DFT results

Formula	Symmetry	Case	observed	Method	Remark	Result
Pb8S3SeTe4	R-3m	neutral Te vacancy (site 1 of 2), 32-atom cell	-	HLE16	doubtful	computed largest gap near EF 0.571 eV
Al4InPSb4	I-4	-	-	HSE06	-	computed largest gap near EF 1.808 eV; computed gap between the highest occupied and lowest unoccupied levels 1.808 eV
1T-hafnium disulphide	-	-	band gap = 1.96 eV (1T octahedral layered)	HSE06	-	computed largest gap near EF 1.854 eV; computed gap between the highest occupied and lowest unoccupied levels 1.854 eV
Sb2STe2	R-3m	Cd substituting for Sb, 1 in 14	-	HSE06+D3(BJ)	-	computed largest gap near EF 0.584 eV; computed gap between the highest occupied and lowest unoccupied levels 0.000 eV
Ag2S2SeTe	Cc	Po on the Te site, substituted fraction x = 1/8	-	M05	-	computed largest gap near EF 3.286 eV; computed gap between the highest occupied and lowest unoccupied levels 3.286 eV
hexagonal GaO3Y	P63cm	Se on the O site (site 3 of 4), substituted fraction x = 1/18	-	evGW0@r2SCAN	-	computed largest gap near EF 4.366 eV; computed gap between the highest occupied and lowest unoccupied levels 4.366 eV
SrSnO3	Imma	Pd substituting for Sn, 1 in 6	undoped SrSnO3 (Pnma): band gap = 4.16 eV	B3LYP	-	computed largest gap near EF 3.369 eV; computed gap between the highest occupied and lowest unoccupied levels 3.369 eV
HLiO7SrTa2	Ama2	Ru on the Ta site (6-fold site), 25% Ru substitution	-	HISS	doubtful	computed largest gap near EF 2.039 eV